Formula & Symmetry & Case & Functional & Result & experimental value \\
\hline
CoNi3 & I4/mmm & - & r2SCAN & Poisson's ratio (Hill average) 0.304; longitudinal speed of sound in a polycrystal 6.181 km/s; transverse speed of sound in a polycrystal 3.280 km/s; elastic Debye temperature 497.6 K & - \\
MgHf3N4 & Pm-3m & - & BLYP & Poisson's ratio (Hill average) 0.213; longitudinal speed of sound in a polycrystal 6.444 km/s; transverse speed of sound in a polycrystal 3.891 km/s; elastic Debye temperature 563.8 K & - \\
Sc4PbTe3 & Pm-3m, no. 221 & - & r2SCAN & Poisson's ratio (Hill average) 0.260; longitudinal speed of sound in a polycrystal 4.361 km/s; transverse speed of sound in a polycrystal 2.482 km/s; elastic Debye temperature 278.0 K & - \\
MoZn6 & Fm-3m, no. 225 & - & r2SCAN & Poisson's ratio (Hill average) 0.294; longitudinal speed of sound in a polycrystal 4.887 km/s; transverse speed of sound in a polycrystal 2.639 km/s; elastic Debye temperature 349.4 K & - \\
B2 MgLa & Pm-3m & - & BLYP & Poisson's ratio (Hill average) 0.250 & - \\
Y3ZrO & Pm-3m, no. 221 & - & LDA & Poisson's ratio (Hill average) 0.285 & - \\
BZO & Pm-3m, no. 221 & keeping the BaNpO3 lattice & r2SCAN & Poisson's ratio (Hill average) 0.176; longitudinal speed of sound in a polycrystal 5.749 km/s; transverse speed of sound in a polycrystal 3.604 km/s; elastic Debye temperature 458.7 K & unstrained BaZrO3 (Pm-3m): Poisson's ratio = 0.237 (polycrystal, 96% dense, 298 K), Debye temperature = 544 K (from elastic constants, ultrasonic pulse echo) \\
C14H10Bi4 & P-1, no. 2 & - & rVV10 & Poisson's ratio (Hill average) 0.303 & - \\
LaAuCu4 & F-43m, no. 216 & - & r2SCAN & Poisson's ratio (Hill average) 0.376; longitudinal speed of sound in a polycrystal 3.887 km/s; transverse speed of sound in a polycrystal 1.731 km/s; elastic Debye temperature 231.7 K & - \\
WRe4Al & F-43m & - & HSE03 & Poisson's ratio (Hill average) 0.479; longitudinal speed of sound in a polycrystal 4.358 km/s; transverse speed of sound in a polycrystal 0.883 km/s; elastic Debye temperature 120.2 K & - \\
TaSb & P213 & - & PBEsol & Poisson's ratio (Hill average) 0.302; longitudinal speed of sound in a polycrystal 4.459 km/s; transverse speed of sound in a polycrystal 2.373 km/s; elastic Debye temperature 293.4 K & - \\
Fe4PtPdNi2 & Cmmm, no. 65 & - & LDA & Poisson's ratio (Hill average) 0.306; longitudinal speed of sound in a polycrystal 5.742 km/s; transverse speed of sound in a polycrystal 3.037 km/s; elastic Debye temperature 445.4 K & - \\